DFT results

We ran PBEsol on an ordered Sc0.6In0.4N(010) slab (Immm, #71) (4.6 Å film) and found that its ionization potential (IP) is 4.00 eV.

When PbGeSi (Cm, #8) is calculated with r2SCAN, the V/N is 27.1 Å³ per atom.

When In3Al3P3Sb2As (Pmm2, #25) is calculated with PET-OMat-S (machine-learned potential), the polycrystalline shear modulus in the Voigt-Reuss-Hill approximation is 28.66 GPa, the Hill Young's modulus EH is 73.17 GPa, the maximum zone-centre vibrational frequency of the computational cell is 390.7 1/cm, the enthalpy of mixing ΔH_mix from the Pmm2 end members InAlPAs and InAlPSb is 9.776 meV per atom, the Poisson's ratio (Hill) is 0.277 and the theoretical Vickers hardness (Hv, empirical model) is 4.327 GPa.

When a Cd2PCl(11-20) slab (P3m1, #156) (6.5 Å film) is calculated with PBE, the ionization potential (IP) is 5.39 eV.

We ran PBEsol on Se at the N position (Se_N) (next to 6 W) in Ta2W2CN3 (P3m1, #156) (1 in 12) and found that its N(E) within ~0.4 eV of EF is 0.278 states/eV per atom.

When Nb2W2S5Se3 (P3m1) is calculated with PBE+D3(BJ), the incompressibility is 59 GPa.

When Ca2Ir2S5O (Amm2, #38) is calculated with PBE (remark: doubtful: the cell and its end members may not have kept one structure), the enthalpy of mixing ΔH_mix from the Cmcm end members CaIrO3 and CaIrS3 is 12.04 meV per atom.

When a neutral vacant Se site (Va_Se) (site 1 of 2) in Ti3Se4Te2 (P-3m1, #164) (36-atom cell) is calculated with PBE+D3(BJ), the avg. 1NN radial relaxation around the defect (+ outward, − inward) is 0.175 Å and the largest atomic shift in the host crystal is 0.179 Å.

When a 2D sheet of NbO2 (P63/mmc, #194) (4 layers) is calculated with PBE+D3(BJ), the cleavage energy Ecl is 0.50 J m⁻².

When Rh2O3(II)-type Ga2O3 is calculated with SevenNet-0 (machine-learned potential), the heat of formation is -1.80 eV atom⁻¹. In experiments on Ga2O3 (C2/m), the formation enthalpy is -1089 kJ/mol (298 K, Kubaschewski thermochemical tables).

We ran LDA on Cs5KCl6 (C2/m, #12) and found that its incompressibility is 25 GPa.

We ran vdW-DF-C09 on a Ti2Ga(10-10) slab (P63/mmc, #194) (7.8 Å film) and found that its WF is 3.67 eV.

When a neutral vacant C site (Va_C) (site 4 of 5) in ordered Sn0.2Si0.8C (P3m1, #156) (30-atom cell) is calculated with PBE+D3 (remark: doubtful), the M_tot per cell is 0.400 Bohr magnetons and the maximum local spin moment is 0.101 Bohr magnetons.

When a neutral Cs vacancy in CsVBr3 (P63/mmc) (30-atom cell, from the pure elements) is calculated with PBEsol (remark: not the ground state), the formation energy is 1.90 eV.

We ran SCAN on a neutral native Si interstitial (Si_i) in ordered Si0.5Sn0.5 (P3m1, #156) (24-atom cell, Si-rich) (remark: doubtful: it includes the strain energy of another functional's geometry) and found that its formation energy is 3.74 eV.

When a neutral vacant Ga site (Va_Ga) in ordered Ga0.25Al0.75N (C222, #21) (under -2.4% of biaxial strain in the (110) plane ({100} on the underlying cubic axes), 32-atom cell, from the pure elements) is calculated with rSCAN (remark: doubtful: it includes the strain energy of another functional's geometry), the formation energy is 7.40 eV.

We ran PBEsol on a thortveitite-type Zn2V2O7(110) slab (15.1 Å film) and found that its calculated minimum vertical band gap is 2.282 eV.

We ran rVV10 on a neutral vacant Te site (Va_Te) (site 1 of 7) in GeGa2Sb2Te7 (P3m1, #156) (36-atom cell) (remark: doubtful: the average over energy may be far from the value at the Fermi level itself, and can even change the other way) and found that its N(E) within ~0.4 eV of EF is 0.412 states/eV per atom.

We ran PBEsol on the (010) surface of VMoH (Cm) (7.9 Å film) and found that its WF is 4.07 eV.

We ran PBE on a rutile-type WO2(100) slab (12.3 Å film) and found that its N(E) within ~0.2 eV of EF is 0.324 states/eV per atom.

We ran PBE on a (0001) surface slab of Ag (about 12 Å thick, with Ge for the outermost Ag) and found that its WF is 4.20 eV.

When a neutral Ba vacancy (site 2 of 3) in Ba4Ta2O9 (P63/m) (30-atom cell) is calculated with PBEsol, the avg. 1NN radial relaxation around the defect (+ outward, − inward) is 0.150 Å and the largest atomic shift in the host crystal is 0.296 Å.

We ran MACE-MPA-0 (machine-learned potential) on TaW2Ge2Si4 (Cm, #8) and found that its incompressibility is 227 GPa.

We ran PBEsol on a rock-salt ZrN(001) slab (4.6 Å film) and found that its mean NN distance is 2.220 Å, its extent of the slab's atomic coordinates along the surface normal is 2.322 Å and its minimum nearest-neighbour distance is 2.220 Å.

We ran LDA on a P2Te3(010) slab (Pnma, #62) (3.8 Å film) and found that its calculated energy band gap is 1.12 eV.

When a neutral Ge vacancy (site 3 of 5) in SiGe5N8 (Pm) (28-atom cell, from the pure elements) is calculated with PET-OMat-S (machine-learned potential), the formation energy is 8.83 eV.

When the (010) surface of LiMg2Sn (Cm) (5.0 Å film) is calculated with PBEsol, the WF is 3.09 eV.

We ran LAK on a neutral vacant Ti site (Va_Ti) (next to 4 C and 2 N) in Ti4CN3 (P4/mmm, #123) (32-atom cell) and found that its N(E) within ~0.4 eV of EF is 0.280 states/eV per atom.

When a SrCu2Ga(11-20) slab (R-3m, #166) (8.4 Å film) is calculated with PBE, the N(E) within ~0.2 eV of EF is 0.676 states/eV per atom.

We ran PBEsol on K2NaNb3O9 (P3m1, #156) and found that its calculated widest DOS gap near the Fermi level EF is 2.307 eV and its calculated energy of the lowest unoccupied state relative to the highest occupied state is 2.307 eV.

When SrAg2Si2 (I4/mmm, #139) is calculated with SevenNet-0 (machine-learned potential), the heat of formation is -0.32 eV atom⁻¹.

We ran PET-MAD-S 1.6+D3(BJ) (machine-learned potential) on ordered Mg0.5Cd0.5I2 (P21/m, #11) and found that its heat of formation is -1.17 eV atom⁻¹.